1. Lu3Ni2CuAl3 (space group P-62m, hexagonal): r2SCAN cell volume per atom 17.2 Å3/atom
2. K2LaBiSe4 (space group P2/m): HSE06+D3 cell volume per atom 29.6 Å3/atom
3. SmOCl (space group P4/nmm): r2SCAN+rVV10 cell volume per atom 17.6 Å3/atom [lab value: volume 17.76 Å³/atom (diffraction)]
4. Ra2ThTiO6 (space group Amm2, orthorhombic): r2SCANh cell volume per atom 17.1 Å3/atom
5. K4BeN2 (space group R-3m, rhombohedral): r2SCAN+rVV10 cell volume per atom 20.8 Å3/atom
6. MgVH4 (space group R-3m, rhombohedral), non-spin-polarized: PBE cell volume per atom 7.2 Å3/atom
7. Rb2CuCl3 (space group Pnma, orthorhombic): HSEsol cell volume per atom 27.8 Å3/atom
8. Zn2MnPI3 (space group Pmmn): r2SCAN cell volume per atom 30.5 Å3/atom
9. LiNi3F12 (space group R3, rhombohedral): r2SCAN+U cell volume per atom 10.6 Å3/atom
10. CsBiCl6 (space group R-3m, rhombohedral): r2SCAN+rVV10 cell volume per atom 31.0 Å3/atom
11. ArOs2O6 (space group Fd-3m, cubic): r2SCAN+rVV10 cell volume per atom 14.2 Å3/atom
12. TbB2C (space group Pbam, orthorhombic): PBE cell volume per atom 10.9 Å3/atom
13. niobium dioxychloride (NbO2Cl) (space group P21/m, monoclinic): r2SCAN+rVV10 cell volume per atom 18.2 Å3/atom
14. LaCrOTe2 (space group Pnma, orthorhombic): r2SCAN cell volume per atom 23.2 Å3/atom
15. ordered YMg0.5Zn1.5 (space group R-3m, rhombohedral): r2SCAN cell volume per atom 20.3 Å3/atom
16. ZnMnO2 (space group I-42d, tetragonal): LDA cell volume per atom 11.5 Å3/atom
17. strontium hafnium oxide (SrHfO3) (space group Cmcm, orthorhombic): r2SCAN cell volume per atom 13.5 Å3/atom
18. CsCdAs (space group P-6m2): r2SCAN cell volume per atom 35.2 Å3/atom
19. Li3FeSiO5 (space group P1, triclinic): PBE+U cell volume per atom 8.3 Å3/atom
20. CsTlO2 (space group R-3m, rhombohedral): r2SCAN+rVV10 cell volume per atom 18.1 Å3/atom
21. Sr3Sc2Si3O12 (space group Ia-3d, cubic): r2SCAN cell volume per atom 12.3 Å3/atom
22. LaYCu6S8 (space group Cm, monoclinic): r2SCAN cell volume per atom 18.8 Å3/atom
23. CrVI6 (space group Fdd2, orthorhombic): r2SCAN+rVV10 cell volume per atom 34.4 Å3/atom
24. CsCu2ICl2 (space group Cmcm, orthorhombic): r2SCAN+rVV10 cell volume per atom 27.6 Å3/atom
25. K3P7 (space group R3c, rhombohedral): HSE06 cell volume per atom 30.0 Å3/atom
26. Cd2MnI6 (space group P-31m, trigonal): r2SCAN+rVV10 cell volume per atom 35.1 Å3/atom
27. Cs2RbTe2 (space group C2/m, monoclinic): r2SCAN+rVV10 cell volume per atom 50.5 Å3/atom
28. potassium bromoplatinite (K2PtBr4) (space group P4/mmm, tetragonal): PBE cell volume per atom 36.0 Å3/atom
29. rubidium hexafluorotitanate(IV) (Rb2TiF6) (space group P-3m1, trigonal): r2SCAN+U cell volume per atom 16.0 Å3/atom
30. Cs2LiGdCl6 (space group Fm-3m): r2SCAN+rVV10 cell volume per atom 28.4 Å3/atom
31. Cu4IBr2Cl (space group Pm, monoclinic): r2SCAN+rVV10 cell volume per atom 22.4 Å3/atom
32. Ba4N2Se (space group Cmcm): r2SCAN cell volume per atom 28.7 Å3/atom